Computed values

crystal; symmetry; system; functional; remark; highest phonon wavenumber at q = 0 (without LO–TO splitting) [cm^-1]; expt.
Ba₂AgAuBi₂; P6̄m2; uniaxially strained by -3% along [0001]; r2SCAN meta-GGA; without LO-TO splitting; 123; -
TiRuIrAl; P4mm; +3.6% biaxial strain in the (110) plane, other dimensions held; MACE-MPA-0 (machine-learned potential); without LO-TO splitting; 303; -
Na₃AgO; Pm3̄m; -2.4% biaxial strain in (001), no Poisson relaxation; DFT (PBEsol); without LO-TO splitting; 401; -
Ti3AlN4; R-3m; -; MACE-MPA-0 (machine-learned potential); without LO-TO splitting; 713; -
In₇BAs₈; Pmm2; -; GFN1-xTB (tight binding); without LO-TO splitting; 652; -
Zn2NCl; P3m1; +3% biaxial strain in the (0001) plane; DFT-LDA; without LO-TO splitting; 623; -
rutile TiO₂; P4₂/mnm; under uniaxial strain of +2.4% in the [001] direction, other dimensions fixed; DFT (PBE); without LO-TO splitting; 746; unstrained TiO2 (rutile, P42/mnm): highest zone-centre phonon = 826 cm⁻¹ (Raman)
Se; P3₁21; +0.75% (0001) biaxial strain; PBE+D3(BJ); without LO-TO splitting; 204; unstrained Se (trigonal, P3121): highest zone-centre phonon = 237 cm⁻¹ (A1 mode, Raman scattering)
CuGaOSe; R3m; -; WC; without LO-TO splitting; 367; -
ordered Sn₀.₂₅Si₀.₂₅Ge₀.₅; I4̄2d; -3% (001) biaxial strain; GFN1-xTB (tight binding); without LO-TO splitting; 380; -
TaSbS₅; I4mm; -; DFT (PBE); without LO-TO splitting; 508; -
Hf₃Ge₃N₈; Imm2; -; DFT (PBEsol); without LO-TO splitting; 860; -